Computed values

monoclinic AlNi [#12] by SevenNet-0 (machine-learned potential) → E_form -0.60 eV atom⁻¹ [experimental value: AlNi (Pm-3m): formation enthalpy = -132.6 kJ/mol (solution calorimetry)]
Ta3Nb3Fe7 [R3m] by r2SCAN meta-GGA (remark: doubtful) → E_form -0.05 eV atom⁻¹
tetragonal Na4IrO4 [#87] by MACE-MPA-0+D3(BJ) (machine-learned potential) → E_form -1.45 eV atom⁻¹
rhombohedral ordered AlP0.75As0.25 [#160] by DFT (PBE) → E_form -0.59 eV atom⁻¹
AlB3N4, sheet by PBE+D3 → E_form -0.92 eV atom⁻¹
NbMoN2 [P63/mmc] by MACE-MPA-0 (machine-learned potential) → E_form -0.71 eV atom⁻¹
orthorhombic Sc6Y3GaN10 [#38] by DFT (PBEsol) → E_form -1.76 eV atom⁻¹
rhombohedral ZnSiN2 [#160] by PBE+D3(BJ) (remark: doubtful: it includes the strain energy of another functional's geometry) → E_form -0.52 eV atom⁻¹
Sn3S3TeSe2, free-standing 2D crystal by SevenNet-l3i5 (machine-learned potential) → E_form -0.31 eV atom⁻¹
L12 LaPd3 by r2SCAN meta-GGA → E_form -0.83 eV atom⁻¹
trigonal In6Sb3PAs2 [#156] by DFT (PBE) → E_form -0.14 eV atom⁻¹
tetragonal ordered Ta0.5Nb0.5Te4 [#89] by DFT (PBE) → E_form -0.33 eV atom⁻¹
monoclinic HfZrTaVTe8 [#10] by LAK (remark: doubtful: it includes the strain energy of another functional's geometry) → E_form -0.52 eV atom⁻¹
Y3Ga2InN6 [Cm] by DFT (PBE) (remark: doubtful: it includes the strain energy of another functional's geometry) → E_form -0.72 eV atom⁻¹
tetragonal ordered Al0.375Ga0.625N [#119] by PET-MAD-S 1.6 (machine-learned potential) → E_form -1.03 eV atom⁻¹
beta-quartz GeO2 [#180] by SevenNet-l3i5 (machine-learned potential) → E_form -1.56 eV atom⁻¹ [experimental value: GeO2 (phase not stated): formation enthalpy = -580 kJ/mol (298 K)]